DFT results

1. PtS4Se2Sn2 (C2/m), +0.5% equibiaxial strain in (100): evGW@r2SCAN calculated band gap 1.5 eV
2. GeGaSbSe (P3m1): HSE06+D3(BJ) calculated band gap 0.4 eV
3. HfN3Nb2 (P-6m2): LDA calculated band gap 0.0 eV
4. In2AlGaO4 (C2): PBEsol calculated band gap 0.0 eV
5. Hg3SeTe2 (P6_3mc): PBEsol calculated band gap 0.0 eV
6. HISeTi (R3m): HSE06+D3 calculated band gap 1.5 eV
7. O6SrTa2 (P4/mmm): HSEsol calculated band gap 3.5 eV [observed: O6SrTa2 (Pnma): band gap 4.4 eV (powder, diffuse-reflection absorption spectroscopy)]
8. InMg3Ni2Rh2 (Fmmm): HSE03 calculated band gap 0.0 eV
9. RbKCl2F2 (Cmcm): MS0 calculated band gap 3.8 eV
10. Au5W (Cmmm), cell parameters taken from WIr5: HSE06 calculated band gap 0.0 eV
11. MgSe2TeZn2 (Imm2): r2SCAN0 calculated band gap 3.2 eV
12. Ca4Zr3PbO12 (Im-3m): HSE06 calculated band gap 4.5 eV
13. LuO7ScTi2 (C2): HSE06 calculated band gap 5.5 eV
14. AgCu2Ir (P4/mmm): optB88-vdW calculated band gap 0.0 eV
15. La3S6Y (P3m1): HSE06 calculated band gap 3.0 eV
16. AgGaHfPd (F-43m): HSE06 calculated band gap 0.0 eV
17. Ge2LuNbO8 (I-4): CAM-B3LYP calculated band gap 7.7 eV
18. GaAl4BAs6 (Cm): LDA calculated band gap 0.6 eV
19. Zr4C3N (Pm-3m): HSE06 calculated band gap 0.0 eV
20. KOSbSr2 (P4/mmm): r2SCAN calculated band gap 0.9 eV
21. AsCaCdSbSr (Cmc2_1): WC calculated band gap 0.5 eV
22. InPd2Pt2 (Immm): r2SCAN calculated band gap 0.0 eV
23. Au2CsK2P2Rb (Pm), +2% equibiaxial strain in (001): r2SCAN+D3(BJ) calculated band gap 1.2 eV
24. NbMo2Al (Ama2), on the lattice of WMo2Al: HSE06 calculated band gap 0.0 eV